Computed values

r2SCAN+rVV10 predicts that a Bi3Se2S2(111) slab (C2/m, monoclinic) (remark: perhaps lowered by a distortion) has a surface energy of 0.16 J/m2.
DFT-r2SCAN predicts that Al16HgNi31Hf16 (Cm, monoclinic) has a shear modulus of 47 GPa and a Young's modulus of 128 GPa.
DFT-r2SCAN gives Zr5U4C9 (P-31m, trigonal) a volume of 14.1 Å³/atom.
HSE06+D3 predicts that ordered GaTe0.5Se0.5 (P63mc, hexagonal) has a calculated least direct gap of 1.13 eV, a calculated band gap with spin-orbit coupling of 0.96 eV, a density of 5.47 g/cm³ and an energy above competing phases of 33 meV/atom. In experiments on GaTe0.5Se0.5 (alloy, monoclinic, C2/m), the band gap is 1.8 eV (nanostructure, photoluminescence).
r2SCAN+rVV10 gives SnAl2ZnSb4 (I-4, tetragonal) a net magnetic moment of 0.00 μB/atom.
DFT-r2SCAN gives WP (P-6m2) a volume of 14.5 Å³/atom. In experiments on WP (Pnma), the volume is 14.39 Å³/atom (diffraction).
DFT-r2SCAN gives an Al7Ga8YAs16(321) slab (I-42m, tetragonal) (remark: perhaps lowered by a distortion) a surface energy of 0.95 J/m2.
r2SCAN, against HSE06's band edges predicts that a N dopant on an O site in PtPbTeO6 (P-31c, trigonal) has a defect's donor level, below the conduction-band bottom of 2.70 eV, a defect's deepest level, from the nearer band edge of 1.45 eV and a dopant acceptor level above the valence-band top of 1.73 eV.
DFT-r2SCAN gives Nb4Ta10KS4 (P4/mmm, tetragonal) a mean surface energy of the equilibrium shape of 0.70 J/m², a share of the equilibrium shape on its main form of face of 72 %, a flatness of the equilibrium shape of 5.08, an elongation of the equilibrium shape of 1, a sphericity of the equilibrium shape of 0.61 and a formation energy of a 5 nm particle of -0.378 eV per atom.
DFT-r2SCAN predicts that NbMnMg4N6 (C2, monoclinic) has a shear modulus of 127 GPa and a Young's modulus of 310 GPa.
DFT-r2SCAN gives rhombohedral LaOF a shear modulus of 54 GPa and a Young's modulus of 140 GPa.
DFT-r2SCAN gives Y4Pa3As7 (I4/mmm) a volume of 24.4 Å³/atom.